DFT results

According to DFT-PBEsol, cubic Ra2LaFeO6 [Fm-3m, #225] (remark: not the ground state) has a bulk modulus B of 136 GPa.

At the GW (G0W0@HSE06) level, trigonal KIrS2 [P-3m1, #164] shows a computed VBM–CBM gap of 2.57 eV.

According to DFT (r2SCAN), tetragonal Y2LiSn [P4/mmm, #123] has a calculated density of 4.897 g/cm³, a mean nearest-neighbour distance of 3.250 angstrom, an a-axis length of 4.923 angstrom, a c-axis lattice parameter of 4.245 angstrom and an average Li-site bond length (14 nearest neighbors) of 3.458 angstrom.

At the HSE12s level, monoclinic LaYSeS [Cm, #8] shows an atomic volume of 24.4 Å^3/atom.

At the optB88-vdW level, HfZrMoRh [P4mm] (remark: without LO-TO splitting) shows a highest Γ-point phonon frequency of 212 cm-1.

At the hybrid DFT (HSE06) level, monoclinic Ga3AlN3Sb [Cm, #8] shows an atomic volume of 14.5 Å^3/atom.

According to DFT (r2SCAN), BaSrAg [I4mm] has a mean density of states in a window of roughly ±0.2 eV centred on E_F of 1.014 states/eV per atom, a direction-averaged ω_p of 3.475 eV, a free-carrier plasma energy in the ab plane of 3.461 eV, a ħω_p,c of 3.504 eV, a (ρλ)_avg over directions of 18.66 10⁻¹⁶ Ω m² and an ab-plane ρ × λ of 17.56 10⁻¹⁶ Ω m².

According to GW (G0W0@HSE06), tetragonal MgZn3O4 [I-42m, #121] (uniaxially strained by +1% along [100]) has a computed smallest valence-to-conduction band gap at the same k-point of 3.793 eV. Measurements on Mg0.25Zn0.75O (alloy, wurtzite, P63mc) find a band gap of 3.8 eV (film, 300 K, optical absorption).